DFT results

Formula  Symmetry  Case  Functional  Remark  Highest Γ-point phonon frequency [cm-1]  experimental value
Na2CaH2Cl2  P4/mmm  -  PBE+D3(BJ)  without LO-TO splitting  1546  -
CaHfH6  C2/m  -  PET-MAD-S 1.6 (machine-learned potential)  without LO-TO splitting  1383  -
Bi6TeSe5  P3m1  -  GFN1-xTB (tight binding)  without LO-TO splitting  218  -
cubic BaTiO3  -  +2.25% [110]/[001] shear strain  PBEsol  without LO-TO splitting  476  unstrained BaTiO3 (tetragonal perovskite, P4mm): highest zone-centre phonon 520 cm⁻¹ (powder, 300 K, Raman spectroscopy)
Zn6SeS2Te3  P31m  +1.6% biaxial strain in the (0001) plane, other dimensions held  Stillinger-Weber (force field)  without LO-TO splitting  397  -
FeNi2TeO6  R3  -  MACE-MPA-0 (machine-learned potential)  without LO-TO splitting  654  -
HfMoN2  P-6m2  -  vdW-DF-cx  without LO-TO splitting  562  -
HgCdSe2  P3m1  -  PET-OMAD-S+D3(BJ) (machine-learned potential)  without LO-TO splitting  191  -